First-principles data

lanthanum titanium trioxide (P3m1), in the LaScO3 lattice by r²SCAN → net spin moment 0.2 μB per atom; vs experiment: unstrained LaTiO3 (phase not stated): saturation moment per atom = 0.0014 μB (4.2 K, weak ferromagnet)
W3MoO12 (P4mm) by r²SCAN (remark: doubtful) → me* 0.26 mₑ
Ca3F8Mg (Cmmm), -3% (010) biaxial strain by GGA-PBE → strain energy 15.94 meV/atom, average in-plane stress (tensile positive) -6.288 GPa
Co2GeSi (P4/mmm) by GGA-PBEsol → lattice parameter along the a axis 4.011 Å, lattice constant c 2.808 Å, theoretical density 8.034 g/cm³, average distance from each atom to its closest neighbor 2.448 Å, shortest Co–X distance (X in the first shell) 2.448 Å, largest Co–ligand distance in the first coordination shell 2.448 Å
N2O3Ti3 (Cmc21), +2.4% (001) biaxial strain by PET-OMat-S (machine-learned potential) → cell volume per atom 12 A^3/atom
Mo2Se3Te (P3m1) by GW (G0W0 from PBE) → calculated band gap Eg 0.9 eV; vs experiment: Mo2Se3Te (alloy, P63/mmc): optical gap = 1.42 eV (1 layer, photoluminescence peak)
AuGe2 (Fm-3m) by PET-MAD-S 1.6 (machine-learned potential) → polycrystalline longitudinal elastic wave velocity vl 3.579 km/s, vt (polycrystal) 1.300 km/s, Debye temperature ΘD from the average sound velocity 160.6 K
Mn6InGaC2 (P4/mmm), -1.5% biaxial strain in the (001) plane by MACE-MPA-0 (machine-learned potential) → strain energy 5.619 meV/atom, average in-plane stress (tensile positive) -5.094 GPa
AlAs4Ga3InN (Cm) by GGA-PBEsol → calculated band gap Eg 0.0 eV
HgS5Zn4 (I-4m2) by MACE-MPA-0 (machine-learned potential) → lowest zone-center optical phonon frequency (negative if imaginary) 33.34 cm-1
C2PdRb2 (P-3m1) by GGA-PBEsol → lowest zone-center optical phonon frequency (negative if imaginary) 37.71 cm-1
Nb2Te3Se (P3m1) by PBE+D3(BJ) → cell volume per atom 24 A^3/atom